SCAN0 predicts that tetragonal BaO$_2$ (+1.5% uniaxial strain along [110]) has a calculated E$_g$ of 4.77 eV.

DFT-HSE06 gives SrSeO4 (space group I41/a) (-1.5% biaxial strain in the (001) plane) a calculated E$_g$ of 5.92 eV.

SOGGA gives WRu2Ni (space group P4/mmm) a calculated E$_g$ of 0.00 eV.

In experiments on BaMoO4 (I41/a), the optical gap is 4.47 eV (scheelite, powder, ball-milled 30 min at 850 rpm, crystallite size 27 nm, UV-Vis absorption). DFT-HSE06 predicts that scheelite-type BaMoO4 (space group I41/a) has a calculated E$_g$ of 5.59 eV.

rev-vdW-DF2 gives double perovskite Cs$_2$KAgF$_6$ (remark: doubtful: a missing or small moment may come from starting with too little spin, or none) a calculated E$_g$ of 0.00 eV.

HISS predicts that Au$_2$Ga$_2$S$_3$Se (space group R3m) has a calculated E$_g$ of 0.00 eV.

In experiments on ZnSe0.5Te0.5 (alloy, F-43m) at ambient pressure, the band gap is 2.12 eV. DFT-HSE06 gives Zn2SeTe (space group P3m1) (at 0.5 GPa) a calculated E$_g$ of 1.48 eV.

DSH predicts that SrMgTi2N4 (space group P4mm) has a calculated E$_g$ of 2.05 eV.

Measurements on MgNb2O6 (Pbcn) find an optical gap of 4.2 eV (single crystal, 15 K, optical absorption edge). HISS+SOC gives MgNb2O6 (space group C2/m) a calculated E$_g$ of 6.46 eV.

SG4 predicts that InY4Zn2Al (space group R-3m) has a calculated E$_g$ of 0.00 eV.

GW (G0W0@r2SCAN) predicts that AgHg$_2$ScSe$_3$S (space group Cm) (on the lattice of AgHg2GaSe3S) has a calculated E$_g$ of 1.64 eV.

B3LYP gives Ba$_4$PoTe$_3$ (space group Pm$\bar{3}$m) (+1.6% biaxial strain in the (001) plane) a calculated E$_g$ of 2.69 eV.